compound, space group, theory, computed band gap [eV], lab value
RbAlSi2Te6, P1, HSE, 2.18, -
tetragonal double perovskite Sr2GaSbO6, -, HSE, 3.31, "band gap 3.52 eV (powder, 295 K, diffuse reflectance)"
CsSrBrCl2, I4/mcm, HSE, 6.29, -
Ba2PbO3, Cm, HSE, 3.44, -
mercury zinc selenide (HgZnSe2), P-4m2, r2SCANh, 0.88, -
ZrCuGe, P63/mmc, r²SCAN, 0.00, -
lanthanum manganese gallium oxide (La2MnGaO6), C2/m, r²SCAN, 1.12, -
PbSb2O6-type SrSb2O6, -, HSE, 4.91, "band gap 5.0 eV (powder, optical)"
LaSbF6, Amm2, HSE, 6.07, -
thallium tin telluride (Tl2SnTe5), I4/mcm, HSE, 0.30, Tl2SnTe5 (phase not stated): band gap 0.25 eV (Seebeck curve shape)
K4TiO4, P-43m, HSE, 5.20, -
strontium zinc tantalum oxide (Sr3ZnTa2O9), P4/mmm, HSE, 0.00, -
Li3VS4, P-43m, HSE, 3.00, -
NbI4Br, Pmmn, HSE, 1.82, -
sodium lithium scandium oxide (NaLiSc2O4), R-3m, HSE, 5.78, -
Sc2Se3, R3m, r²SCAN, 1.29, Sc2Se3 (Fddd): band gap 2.13 eV
lithium magnesium tin telluride (Li2MgSnTe4), Pmn2_1, r2SCAN+rVV10, 1.39, -
radium beryllium nitride (RaBe2N2), I4/mcm, HSE, 1.81, -
K2BeGeS4, I-42m, GW (G0W0@r2SCAN), 4.59, -
GeF2, P2_12_12_1, DD-r2SCANH with spin-orbit coupling, 6.87, -
RbBr2F, Cmcm, G0W0 with spin-orbit coupling, 4.58, -
double perovskite La2MgPtO6, -, HSE, 3.90, -
Hg2W2TeSe3, P3m1, HSE06 with spin-orbit coupling, 1.02, -
SbAsO3, R3m, HSE, 3.97, -
potassium fluoride (KF2), I4/mmm, r2SCAN+rVV10, 1.87, -
CsSbSe2, C2/c, G0W0 with spin-orbit coupling, 2.72, -
CaZn2O3, Cmc21, HSE, 3.46, -
Ba3InSe4Cl, I4/mcm, r2SCAN+rVV10, 2.80, -
Ba3Ti2GeO9, Cm, DD-RSH-CAM with spin-orbit coupling, 4.85, -
palladium molybdenum oxide (PdMo2O7), C2, HSE, 3.20, -
aluminum chromium oxide (Al2CrO6), R3m, r²SCAN, 2.71, -
wurtzite-stannite Cu2MgSiSe4, -, HSE, 2.11, -